cubic Nb3Sn: theory against experiment

Band gap. In the lab it is 0 eV (A15, a metal, no gap). Calculations give 0.00 eV with r2SCAN+rVV10, 0.00 eV with DFT (LDA), 0.00 eV with DFT (PBEsol), 0.00 eV with DFT (r2SCAN), 0.00 eV with OFR2, 0.00 eV with HSE12s, 0.00 eV with hybrid DFT (HSE06), 0.00 eV with SCAN+rVV10, 0.00 eV with revPBE, 0.00 eV with PW91, 0.00 eV with MS2, 0.00 eV with DFT (PBE), 0.00 eV with vdW-DF-cx and 0.00 eV with TPSS.

Density. Experiment gives 8.92 g/cm³. Calculations give 8.848 g/cm³ with DFT (r2SCAN), 9.27 g/cm³ with DFT (LDA), 9.093 g/cm³ with DFT (PBEsol), 8.92 g/cm³ with r2SCAN+rVV10 and 8.78 g/cm³ with DFT (PBE).

C12. In the lab it is 112.4 GPa (single crystal, 300 K, ultrasonic velocity). Calculations give 139 GPa with DFT (PBE), 151 GPa with DFT (PBEsol), 144 GPa with vdW-DF3-opt2, 146 GPa with PBE+D3, 134 GPa with revPBE, 132 GPa with RPBE, 143 GPa with rev-vdW-DF2, 147 GPa with vdW-DF-cx, 159 GPa with DFT (LDA), 151 GPa with AM05, 146 GPa with revPBE+D3, 140 GPa with optB88-vdW, 175 GPa with PBE0 and 135 GPa with BEEF-vdW.

Electron-phonon coupling. Measurements give 1.7 (inversion assumes constant electronic density of states, tunnelling inversion) and 1.6 (inversion of superconducting tunnelling spectra). Calculations give 2.69 with linear response in PBEsol and 1.87 with linear response in r2SCAN.

Young's modulus. Experiment gives 130 GPa (A15, polycrystal, 300 K, reacted layer, about 1-2 at.% Cu, slightly Sn-poor, vibrating reed). Calculations give 91.7 GPa with rVV10, 102 GPa with vdW-DF-cx, 108 GPa with AM05, 94.6 GPa with vdW-DF3-opt2, 109 GPa with DFT (LDA), 88 GPa with DFT (r2SCAN), 109 GPa with PBE+D3, 102 GPa with DFT (PBEsol), 95 GPa with optB86b-vdW, 125 GPa with revPBE+D3, 85 GPa with DFT (PBE), 92.7 GPa with rev-vdW-DF2, 90.1 GPa with BEEF-vdW and 22.7 GPa with PBE0.

Volume. In the lab it is 18.42 Å³/atom (diffraction) and 18.49 Å³/atom (diffraction). Calculations give 20.01 Å³/atom with vdW-DF2, 18.65 Å³/atom with DFT (r2SCAN), 18.15 Å³/atom with DFT (PBEsol), 18.38 Å³/atom with r2SCAN0, 18.79 Å³/atom with DFT (PBE), 18.88 Å³/atom with BEEF-vdW, 17.79 Å³/atom with DFT (LDA), 19.05 Å³/atom with B3LYP, 18.03 Å³/atom with HSEsol, 18.74 Å³/atom with r2SCAN-L, 18.3 Å³/atom with AM05, 18.93 Å³/atom with PET-OMat-S (machine-learned potential), 18.4 Å³/atom with PBE0 and 18.43 Å³/atom with hybrid DFT (HSE06).

C11. Experiment gives 253.8 GPa (A15, single crystal). Calculations give 203 GPa with RPBE, 219 GPa with BEEF-vdW, 232 GPa with DFT (PBEsol), 214 GPa with DFT (PBE), 228 GPa with rev-vdW-DF2, 206 GPa with revPBE, 230 GPa with vdW-DF3-opt2, 189 GPa with PBE0, 235 GPa with AM05, 225 GPa with rVV10, 244 GPa with DFT (LDA), 241 GPa with PBE+D3, 237 GPa with vdW-DF-cx and 257 GPa with revPBE+D3.

Bulk modulus. In the lab it is 154 GPa (300 K), 160 GPa (300 K) and 165 GPa (A15, 35 K, adiabatic). Calculations give 164 GPa with DFT (PBE), 177 GPa with PBE+D3, 163 GPa with BEEF-vdW, 173 GPa with optB86b-vdW, 171 GPa with rev-vdW-DF2, 178 GPa with DFT (PBEsol), 187 GPa with DFT (LDA), 173 GPa with DFT (r2SCAN), 161 GPa with rVV10, 156 GPa with RPBE, 141 GPa with PET-OMat, Reuss's bound at 300 K, on a structure that the potential relaxed and DFT didn't, 172 GPa with vdW-DF3-opt2, 179 GPa with PBE0 and 171 GPa with PBEsol, Reuss's bound at 300 K, on the crystal relaxed again in that.

C44. Experiment gives 40.8 GPa (300 K) and 39.6 GPa (single crystal, 300 K, 24.5 at.% Sn, ultrasonic). Calculations give 21.9 GPa with optB88-vdW, 28.4 GPa with vdW-DF3-opt2, 25.1 GPa with rVV10, 31.8 GPa with vdW-DF-cx, 36.8 GPa with AM05, 26 GPa with DFT (PBE), 23.7 GPa with revPBE, 26.7 GPa with BEEF-vdW, 22.8 GPa with RPBE, 36.8 GPa with DFT (LDA), 28.6 GPa with optB86b-vdW, 8.2 GPa with PBE0, 33.8 GPa with DFT (PBEsol) and 34.3 GPa with PBE+D3.